Simulation summary

CdI2-type MgCl$_2$ by HSE06@PBE → calculated minimum vertical band gap 6.944 eV; vs expt.: MgCl2 (R-3m): band gap 7.5 eV (estimated from Cl K X-ray emission and absorption spectra)
Pt3SSe5 (space group Cm), sheet, 2 layers by PBE+D3(BJ) → calculated VBM–CBM gap 0.29 eV
MoO$_2$(001) slab (space group Fd$\bar{3}$m, No. 227), film thickness 4.1 Å by DFT-PBEsol → surface energy γ 0.42 J m-2
epsilon-FeSi (space group P2$_1$3, No. 198) by DFT-HSE06 → calculated largest spacing between adjacent energy levels near the Fermi level 1.536 eV, calculated electronic gap between occupied and empty levels 1.536 eV; vs expt.: band gap 0.04 eV (approximate, correlated semiconductor, low-temperature gap)
SnCdTe$_3$(11$\bar{2}$0) slab (space group R3m, No. 160), film thickness 8.7 Å by DFT-PBE → E$_{vac}$ − E$_{CBM}$ 4.04 eV
NaNO2 (space group Imm2), (100) surface, 7.1 Å film by DFT-r2SCAN → ionization potential (IP) 5.85 eV
Ga$_6$SeS$_5$ (space group Cm, No. 8), two-dimensional crystal, 1-layer by PET-OMat-S+D3(BJ) (machine-learned potential) → energy of cleavage 0.29 J m-2
FeB-type HfSi(010) slab, film thickness 3.8 Å by DFT-PBE (remark: doubtful) → vacuum work function 4.08 eV
Zr$_3$Si$_2$GeN$_8$ (space group C2, No. 5) by PET-OMat-S+D3(BJ) (machine-learned potential) → V/N 12.1 Å^3/atom
β-Ge$_3$N$_4$(0001) slab, film thickness 4.6 Å by DFT-HSE06 → ionization potential (IP) 6.80 eV
TiMoN2 (space group P-3m1) by DFT-PBEsol → DOS within ~0.2 eV of E$_F$ 0.257 states/eV per atom
FeCo4 (space group I4/mmm) by DFT-PBE → c$_{13}$ 164.7 GPa, c$_{33}$ 276.3 GPa, c$_{44}$ 114.5 GPa, largest local magnetic moment (spin contribution) 2.575 μB, ν$_{VRH}$ 0.314, polycrystalline P-wave velocity 5.994 km s⁻¹
orthorhombic PtSi(100) slab, film thickness 11.1 Å by DFT-PBEsol → mean NN distance 2.391 Å, film thickness (nucleus to nucleus) 10.12 Å, minimum interatomic distance 2.341 Å
CoCO$_3$ (space group R$\bar{3}$c, No. 167), B$_{\mathrm{C}}$ defect, 25% B-doped by TASK (remark: not the ground state) → total spin moment m$_s$ of the cell 13 μB, largest local magnetic moment (spin contribution) 2.933 μB
ThCr2Si2-type BaRu2As2 (space group I4/mmm) by PET-MAD-S 1.6 (machine-learned potential) → formation energy from the elements -0.82 eV/atom
Sn$_2$Ge$_3$Si$_3$ (space group Pm, No. 6), Va$_{\mathrm{Ge}}^{0}$ defect (next to 2 Ge and 2 Si), 32-atom supercell, referenced to the pure elements by WC (remark: doubtful: it includes the strain energy of another functional's geometry) → formation enthalpy 0.95 eV
TeSe5 (space group C2) by rVV10 → formation energy from the elements 0.00 eV/atom
YScNb2O8 (space group P2), neutral Y-on-Nb antisite (6-fold site), 24-atom cell by DFT-PBEsol → mean radial shift ⟨Δr⟩ of the defect's first neighbours (negative if inward) 0.253 Å, maximum displacement of a host atom from its unrelaxed position 0.683 Å
Ta$_2$O$_5$ (space group Cmmm, No. 65), Ta$_{\mathrm{i}}^{0}$ defect, tantalum-rich, 28 atoms/cell by DFT-PBE (remark: doubtful: it includes the strain energy of another functional's geometry) → formation enthalpy 2.72 eV
NiPdSi$_2$(001) slab (space group P2$_1$/m, No. 11), film thickness 11.8 Å by DFT-r2SCAN → calculated VBM–CBM gap 0.00 eV
HgCa (space group Cmmm, No. 65), Va$_{\mathrm{Ca}}^{0}$ defect, +1% biaxial (110) strain, 32-atom supercell, Hg-rich conditions by DFT-PBEsol → formation enthalpy 0.96 eV
InGaAlAs3 (space group P3m1), (11-20) surface, 6.2 Å film by DFT-PBE → ionization potential (IP) 5.11 eV
GaLiTe$_2$ (space group R3m, No. 160) by PET-OMat-S (machine-learned potential) (remark: without LO-TO splitting) → highest phonon wavenumber at q = 0 (without LO–TO splitting) 374 1/cm; vs expt.: GaLiTe2 (I-42d): highest zone-centre phonon 340 cm⁻¹ (Raman and infrared spectra)
Na4Zn4AsPSb2 (space group I4mm) by DFT-PBEsol → ρ 4.528 g/cm3, mean NN distance 2.741 Å, lattice parameter a 5.976 Å, lattice constant c 14.43 Å, average distance from As to its 4 nearest neighbors 2.614 Å, average distance from P to its 4 nearest neighbors 2.511 Å
AlInCTe(11$\bar{2}$0) slab (space group R3m, No. 160), film thickness 5.3 Å by PBE+D4 → vacuum work function 4.23 eV
Zn2SeTe (space group P3m1), (11-20) surface, 4.2 Å film by DFT-PBE → surface energy γ 0.16 J m-2
TiZrO$_4$ (space group C2/m, No. 12) by SevenNet-0+D3(BJ) (machine-learned potential) → formation energy from the elements -3.22 eV/atom; vs expt.: TiZrO4 (orthorhombic alpha-PbO2 type, disordered, Pbcn): formation enthalpy -2015 kJ/mol (powder, 298 K, oxide-melt solution calorimetry with tabulated oxide enthalpies)
Mo$_2$NbTaAs$_8$ (space group P1, No. 1) by DFT (LDA) → formation energy from the elements -0.40 eV/atom
SrHBr (space group P4/nmm, No. 129), S$_{\mathrm{Br}}$ defect, 1/16 substitution by r²SCAN+rVV10 → energy of substitution 2.54 eV
Mo(111) slab (space group Im$\bar{3}$m, No. 229), film thickness 5.4 Å by spline MEAM (force field) → surface energy γ 3.18 J m-2; vs expt.: Mo (Im-3m): mean surface energy 1.96 J/m² (solid-vapor, at the melting point)
Ga$_3$PAsSb (space group Imm2, No. 44), Va$_{\mathrm{Ga}}^{0}$ defect (next to 2 As and 2 P), 30-atom supercell, referenced to the pure elements by DFT-PBEsol → formation enthalpy 3.07 eV
SnTa$_6$Sb (space group Pm$\bar{3}$, No. 200) by DFT-PBE → ρ 14.70 g/cm3, mean NN distance 2.725 Å, lattice parameter a 5.311 Å, average distance from Sb to its 12 nearest neighbors 2.966 Å, average distance from Sn to its 12 nearest neighbors 2.971 Å